Simulation summary

crystal & symmetry & case & method & remark & result & experiment \\
\hline
A-type lutetia & - & - & MACE-MPA-0 (machine-learned potential) & - & atomic volume 12.7 A^3/atom & Lu2O3 (I213): volume 13.94 Å³/atom (diffraction) \\
Ba$_3$NiP$_2$O & P4/mmm, #123 & - & DFT-r2SCAN & - & net magnetization 0.27 μB per atom & - \\
In$_5$ScN$_6$ & P31m, #157 & - & DFT-PBEsol & - & E$_f$ -0.28 eV atom⁻¹ & - \\
MgZn5Se3Te3 & P3m1 & +3.38% shear strain between [11-20] and [0001] & CHGNet 0.3.0 (machine-learned potential) & - & E(ε) − E(0) 0.546 meV atom⁻¹; shear component of the stress tensor 0.221 GPa & - \\
Ru$_2$Ir$_5$Co$_5$ & P3m1, #156 & -2.25% biaxial strain in the (0001) plane & DFT-r2SCAN & doubtful & atomic volume 12.5 A^3/atom & - \\
Mn (manganese) & Im$\bar{3}$m, #229 & - & MACE-MPA-0 (machine-learned potential) & - & Voigt–Reuss–Hill shear modulus 77.24 GPa; VRH-averaged elastic modulus E 189.3 GPa; elastic modulus C$_{11}$ 161.4 GPa; elastic modulus C$_{12}$ 91.67 GPa; elastic modulus C$_{44}$ 130.5 GPa & Mn (I-43m): Young's modulus 197.7 GPa (polycrystal, 298 K); Mn (α, complex cubic, I-43m): shear modulus 77.6 GPa \\
ScYGaN$_3$ & Cm, #8 & - & DFT-PBEsol & - & CBM effective mass 0.31 mₑ & - \\
Ga$_4$Al$_2$N$_5$P & P3m1, #156 & +2.4% biaxial strain in the (0001) plane, other dimensions held & PET-OMAD-S (machine-learned potential) & - & E(ε) − E(0) 15.61 meV atom⁻¹; average in-plane stress (tensile positive) 8.045 GPa & - \\
CaCd$_2$PSb & P3m1, #156 & - & MACE-MPA-0 (machine-learned potential) & - & E$_f$ -0.49 eV atom⁻¹ & - \\
defect chalcopyrite cadmium gallium selenide & - & - & AM05 & - & calculated E$_g$ 1.44 eV & band gap 2.43 eV \\
Cd$_3$STe$_2$ & I$\bar{4}$m2, #119 & - & MACE-MPA-0 (machine-learned potential) & - & E$_f$ -0.52 eV atom⁻¹ & - \\
ordered Zr$_{0.5}$Ti$_{0.5}$O$_2$ & Cmmm, #65 & +1% biaxial strain in the (001) plane & DFT-PBE & - & atomic volume 12.0 A^3/atom & - \\
ordered Sn$_{0.3}$Si$_{0.2}$Ge$_{0.5}$ & R3m, #160 & +0.8% uniaxial strain along [0001] & DFT-PBE & - & ⟨ε$_⊥$⟩ -0.144 % & - \\
NaTaO3 & Cmcm & - & DFT-PBE & - & lowest zone-centre optic mode frequency (negative when imaginary) 22.15 cm^-1; direction-averaged optical dielectric constant 2.852; polarization-averaged long-wavelength refractive index 1.689 & - \\
ScCl$_3$ (scandium chloride) & R$\bar{3}$, #148 & - & DFT (LDA) & without LO-TO splitting & ω$_{max}$(Γ) 369 cm^-1 & - \\
ordered SnS$_{0.75}$Se$_{0.25}$ & - & 2D form & DFT-HSE06 & doubtful & ionization energy 4.56 eV & - \\
Cd$_8$S$_3$Se$_3$Te$_2$ & P4mm, #99 & - & rev-vdW-DF2 & - & atomic volume 23.7 A^3/atom & - \\
ordered GaSb$_{0.75}$As$_{0.25}$ & P$\bar{4}$3m, #215 & - & DFT (LDA) & doubtful & density of states within about 0.2 eV of the Fermi energy 0.040 states/eV per atom & - \\
Co$_5$Rh & Pmm2, #25 & - & DFT-PBE & - & density of states within about 0.4 eV of the Fermi energy 1.076 states/eV per atom; spin polarization near the Fermi level -41.37 %; Voigt–Reuss–Hill shear modulus 101.9 GPa; VRH-averaged elastic modulus E 263.2 GPa; maximum local spin moment 1.859 Bohr magnetons & - \\
BiNbSe4 & P-6m2 & - & PBE+D3(BJ) & - & density of states within about 0.2 eV of the Fermi energy 0.851 states/eV per atom & - \\
ZnGeN$_2$ (zinc germanium nitride) & R3m, #160 & - & vdW-DF-cx & - & atomic volume 11.8 A^3/atom & ZnGeN2 (Pna21): volume 11.40 Å³/atom (diffraction) \\
Y2SSe2 & P-6m2 & +2% biaxial strain in the (0001) plane & HSE06@PBE & - & calculated E$_g$ 1.89 eV & - \\
SnGeSeTe & R3m & - & DFT-PBE & doubtful & harmonic average of the effective mass of holes over crystal directions 0.170 mₑ & - \\
rock-salt RbI & Fm-3m & - & DFT-r2SCAN & - & harmonic average of the effective mass of holes over crystal directions 1.215 mₑ; melting temperature 805.6 K & melting point 642 °C, or 915 K (phase diagram study) \\